MgSc2Se4 (space group Fd-3m), using the MgSc2S4 cell parameters | r2SCAN | hole mass (harmonic mean over directions) 0.405 m_e
SrSn3O4, sheet | HSE06@PBE | calculated smallest direct gap 2.685 eV
VBrCl (space group Cm), uniaxially strained by +1% along [100] | PBE+D3(BJ) | volume 22 Å³/atom
Ca2N (space group R-3m), pressure: 4.5 GPa | PBE | lattice constant a 3.514 Å | lattice constant c 18.18 Å | density 2.412 g/cm³ | mean distance to the nearest neighbour 2.384 Å | shortest distance from Ca to its first shell of neighbours 2.384 Å | longest distance from Ca to its first shell of neighbours 2.384 Å; vs lab value: Ca2N (R-3m) at ambient pressure: a = 3.62 Å